DFT (r2SCAN) run on Cd3Hg3S5Se in P3m1 finished: atomic volume = 26.4 A^3/atom
r2SCAN+D4 run on gamma-InSe in #160, uniaxial [0001] strain of -3% finished: atomic volume = 29.2 A^3/atom
DFT (r2SCAN) run on HfZrTi2O8 in Cmm2 finished: lowest optical phonon frequency at Γ (imaginary shown as negative) = 19.13 cm-1
DFT-PBEsol run on TiZr₂HfO₈ in #38 finished: E_form = -3.41 eV/atom
DFT-PBEsol run on Ge₃Si in #187, +3% uniaxial deformation along [0001], cell otherwise fixed finished: strain-induced change in total energy = 9.458 meV atom⁻¹, uniaxial stress (tension positive) = 4.413 GPa
HSE06@PBE run on HfO₂ in #61, under biaxial strain of +2.4% in the (001) plane, other dimensions fixed finished: calculated minimum direct band gap = 5.798 eV [lab value: unstrained HfO2 (phase not stated): smallest direct gap = 5.9 eV]
DFT (LDA) run on double perovskite ScLiK₂F₆, 6 GPa (remark: doubtful) finished: directionally averaged hole effective mass (harmonic mean) = 2.512 m₀
GFN1-xTB (tight binding) run on InGa5P6 in P3m1 (remark: without LO-TO splitting) finished: ω_max(Γ) = 366 cm-1
DFT-PBE run on Pd₂BaCSe in #99, (100) plane strained biaxially by -1% finished: density of states within about 0.2 eV of the Fermi energy = 0.358 states/eV per atom
DFT-PBEsol run on 3C-SiC, uniaxial [001] strain of -2.4% finished: ρ_calc = 3.251 g/cm³, mean nearest-neighbour distance = 1.881 angstrom, minimum distance from Si to its nearest neighbors = 1.881 angstrom, longest Si bond length in the first coordination shell = 1.881 angstrom, mean strain normal to the load axis = 0.662 % [lab value: unstrained SiC (3C, F-43m): density = 3.21 g/cm³]
HSE06@PBE run on Ta₂LiKO₆ in #146 finished: calculated minimum direct band gap = 4.670 eV
PBEsol+U run on TaSbO₅ in #38 finished: incompressibility = 182 GPa
hybrid DFT (HSE06) run on Al₃GaPSb₂As in #6 finished: calculated minimum direct band gap = 1.417 eV
optB86b-vdW run on CdHg₆Li in #123 finished: density of states within about 0.2 eV of the Fermi energy = 0.315 states/eV per atom
PET-OMat-S (machine-learned potential) run on AlGa₃P₄ in #38, (001) plane strained biaxially by -0.75% finished: atomic volume = 20.7 A^3/atom
SevenNet-0 (machine-learned potential) run on SnSi3C4 in R3m finished: E_form = 0.89 eV/atom
PET-OMAD-S (machine-learned potential) run on ZrHfIn₂Si₂ in #164 finished: atomic volume = 18.8 A^3/atom
DFT-PBEsol run on Sn₃Hf₃N₈ in #166, (112̄0) plane strained biaxially by +2% finished: strain-induced change in total energy = 12.21 meV atom⁻¹, mean biaxial stress (tension positive) = 7.476 GPa
DFT-PBE run on AgInSn in Cm, +2% biaxial strain in the (010) plane, other dimensions held finished: density of states within about 0.2 eV of the Fermi energy = 0.464 states/eV per atom, mean biaxial stress (tension positive) = 1.899 GPa
DFT-PBE run on ZnLi₂O₂ in #14 finished: electron effective mass m* = 0.49 m₀
MACE-MPA-0 (machine-learned potential) run on Nb₂AsP in #7, +1.5% uniaxial deformation along [001], cell otherwise fixed finished: strain-induced change in total energy = 3.196 meV atom⁻¹, uniaxial stress (tension positive) = 4.048 GPa
DFT-PBE run on SnGe₇ in #38 finished: density of states within about 0.2 eV of the Fermi energy = 0.044 states/eV per atom
optB88-vdW run on Zn₂HgCd₃S₆ in #156 finished: calculated band gap = 0.75 eV
r2SCANh run on La2GaAlO6 in P4/mmm finished: calculated minimum direct band gap = 4.944 eV
DFT-PBEsol run on wurtzite CdS in #186 finished: ρ_calc = 4.855 g/cm³, mean nearest-neighbour distance = 2.521 angstrom, lattice parameter a = 4.124 angstrom, cell parameter along the c axis = 6.710 angstrom, average distance from the Cd site to its 4 nearest neighbors = 2.522 angstrom [lab value: density = 4.82 g/cm³ (300 K), a = 4.136, c = 6.714 Å]
DFT (r2SCAN) run on GaLu₂P₃ in #187 (remark: doubtful) finished: density of states within about 0.2 eV of the Fermi energy = 0.206 states/eV per atom
SevenNet-l3i5 (machine-learned potential) run on Mn2BiAs in P-6m2 finished: elastic constant C44 = 48.28 GPa, ν_VRH = 0.312, polycrystalline longitudinal sound velocity = 3.489 km/s, aggregate shear-wave velocity VS = 1.822 km/s, Debye characteristic temperature from elastic data = 224.1 K
PET-MAD-S 1.6 (machine-learned potential) run on Mo₃W in #123 finished: E_form = 0.00 eV/atom
DFT-PBE run on AlGa₃Sc₄N₈ in #6 finished: E_form = -1.12 eV/atom
DFT (r2SCAN) run on Zn₂SeTe in #156 finished: directionally averaged hole effective mass (harmonic mean) = 0.275 m₀
DFT-PBE run on In₂S₂Te in #139 finished: lattice parameter a = 4.904 angstrom, cell parameter along the c axis = 10.13 angstrom, ρ_calc = 5.744 g/cm³, mean nearest-neighbour distance = 2.855 angstrom
DFT (LDA) run on TiGe2O6 in C222 finished: E_form = -2.33 eV/atom